Computed values

[GGA-PBEsol] ordered Zr0.2Ti0.8N (C2/m), neutral Zr(Ti) defect (site 1 of 2), 30-site supercell, all Δμ = 0 relative to the elemental phases: formation energy = 0.3 eV
[revPBE] Pd2SbHg (Fm-3m), neutral V(Sb) defect, supercell size: 32 atoms: D(E) averaged from about 0.4 eV below to about 0.4 eV above EF = 0.385 states/eV per atom
[GGA-PBEsol] wurtzite indium mononitride (P6_3mc): length of lattice vector a = 3.540 Å, lattice constant c = 5.722 Å; vs measured: a = 3.53, c = 5.69 Å
[rigid-ion Morse (force field)] Ba3SiO5 (tribarium silicate) (I4/mcm): volume = 17 Å³/atom; vs measured: volume = 16.62 Å³/atom (diffraction)
[GGA-PBE] ordered CdS0.2Te0.8 (11-20) surface (R3m), slab thickness = 4.6 Å: mean nearest-neighbor separation = 2.696 Å, distance between the top and bottom atomic planes of the slab = 2.967 Å, shortest interatomic distance d_min = 2.485 Å
[GGA-PBEsol] 1T-TiSe2 (P-3m1), sheet, 3 layers: D(E) averaged from about 0.2 eV below to about 0.2 eV above EF = 0.307 states/eV per atom
[GGA-PBEsol] ordered In0.5Ga0.5N (P-4m2), Hg(Ga) defect, 1 out of 8: length of lattice vector a = 3.377 Å, lattice constant c = 4.781 Å, average of the 4 shortest interatomic distances from the doping site = 2.266 Å, relative change in mean atomic volume = 2.461 %
[GGA-PBE] ordered Mg0.5Zn0.5Sn0.75Ge0.25O3 (R3): volume = 11 Å³/atom